Simulation summary

formula; space group; case; method; remark; atomic volume [A^3/atom]; lab value
Nb2CuCS2; No. 156; -; TPSS; -; 14.9; -
PbCd5Te2S4; No. 1; -; PBEsol+D3(BJ); -; 27.5; -
K4SeSO6; No. 156; -1% biaxial strain in the (0001) plane; PET-MAD-S 1.6 (machine-learned potential); -; 18.2; -
YNi4Al; Cmmm; -; r2SCAN+rVV10; -; 13.7; -
La5Ag; No. 123; -; hybrid DFT (HSE06); -; 35.1; -
TlErTe2; R-3m; -; hybrid DFT (HSE06); "not the ground state; doubtful: the run may have ended in a false, metastable or unconverged electronic or spin state"; 34.6; -
NiAs-type NbS; -; +3% biaxial strain in the (10-10) plane; vdW-DF3-opt1; -; 15.8; unstrained NbS (P63/mmc): volume = 15.42 Å³/atom (diffraction)
CsKMnF2Cl4; I-4m2; -; PBEsol+U; -; 24.5; -
antifluorite Li2O; -; +0.8% uniaxial strain along [110]; DFT (LDA); -; 7.6; unstrained Li2O (Fm-3m): volume = 8.18 Å³/atom (diffraction)
SrAg2SiSTe3; No. 8; -; r2SCANh+SOC; -; 29.5; -
grossite CaAl4O7; -; -; PBE0; -; 12.4; volume = 12.43 Å³/atom (diffraction)
SrAuBi; No. 194; -; SCAN; -; 29.3; volume = 28.80 Å³/atom (diffraction)
delafossite CuAlO2; R-3m; +2% biaxial strain in the (10-10) plane; DFT (r2SCAN); -; 10.2; unstrained CuAlO2 (R-3m): volume = 10.04 Å³/atom (diffraction)
ordered Si0.5Sn0.5; No. 166; -1% uniaxial strain along [0001]; LAK; -; 28.1; -
alpha-GeTe; R3m; -; rSCAN; -; 28.2; GeTe (Fm-3m): volume = 27.27 Å³/atom (diffraction)
In4BiSb3; No. 215; -; PET-OMat-S (machine-learned potential); -; 37.5; -
ordered Cd0.5Zn0.5S0.75Se0.25; No. 35; -; DFT (PBEsol); -; 22.6; -
Ba2SiAl; No. 160; -; DFT (PBEsol); -; 35.9; -
WCo4Al3; No. 139; -; SevenNet-l3i5 (machine-learned potential); -; 12.5; -
CsNa2YCl6; R3; -; DFT (r2SCAN); -; 29.6; -
VNi5; No. 216; -; r2SCAN+rVV10; -; 10.9; -
Ba3Zn2P4; No. 12; -; DFT (PBEsol); -; 24.8; -
Pt5AlSi; No. 123; -; DFT (r2SCAN); -; 15.1; -
Sc3Ni; No. 71; -; DFT (PBEsol); -; 19.3; -